* Li2KBN2 (I4/mmm, #139): RPBE computed Eg^dir 3.666 eV
* SnSi4C5 (R3m), -1.5% biaxial strain in the (0001) plane: HSE06 computed Eg^dir 3.247 eV
* BiHfSrKO6 (F-43m, #216), (111)-plane biaxial strain: -1.5%: vdW-DF-cx computed Eg^dir 1.213 eV
* BiAsSeTe2 (R3m, #160): GW (G0W0 from PBE) (remark: doubtful: the gap is so narrow that the bands may be crossed or inverted) computed Eg^dir 0.064 eV
* Bi2Te2Se, 2D form: HSE06@PBE computed Eg^dir 1.648 eV
* ordered Ge0.25Si0.75 (P21/m, #11): HSE06 computed Eg^dir 0.820 eV
* ZrSnS2Se2, 2D form: HSE03 computed Eg^dir 0.702 eV
* rock-salt KCl (Fm-3m): GW (G0W0 from PBE) computed Eg^dir 8.140 eV [measured: optical gap = 7.8 eV (lowest absorption peak)]